Calculated properties

We ran r2SCAN on tetragonal TlInTe2 (space group I4/mcm) and found that its calculated smallest direct gap is 1.070 eV. We ran r2SCAN on ZrTaAu8 (space group P4/m) and found that its density is 17.37 g/cm3, its mean nearest-neighbour distance is 2.851 angstrom, its a-axis length is 6.474 angstrom, its unit-cell parameter c is 4.214 angstrom and its average distance from the Zr site to its 12 nearest neighbors is 2.932 angstrom. We ran rVV10 on C6H4ClNO (space group P21) (pressure: 1 GPa) and found that its atomic volume is 10.4 Å^3/atom. When SiC2N4 (space group Pn-3m) (biaxially strained by +3.6% in the (111) plane) is calculated with evGW@r²SCAN (remark: doubtful: the step to a band edge, which was taken from another method's bands, may not hold here), the calculated E_g is 7.23 eV. When SrPdIn3Ga (space group Cm) is calculated with PBEsol, the mean density of states in a window of roughly ±0.4 eV centred on E_F is 0.379 states/eV per atom. When YAlCl6 (space group C2) (biaxially strained by +2% in the (001) plane) is calculated with HSE06+BSE, the E_B of the lowest-lying direct exciton is 1.411 eV, the energy of the lowest optically active exciton is 4.669 eV and the n(589 nm) with excitonic effects is 1.878. When Cu5Li4 (space group I4/mmm) is calculated with PET-OMat-S (machine-learned potential), the formation energy from the elements is -0.03 eV atom⁻¹. Experimentally, FeB2 (P6/mmm) has a volume of 8.12 Å³/atom (diffraction). We ran r2SCAN on FeB2 (space group R-3m) and found that its atomic volume is 7.5 Å^3/atom.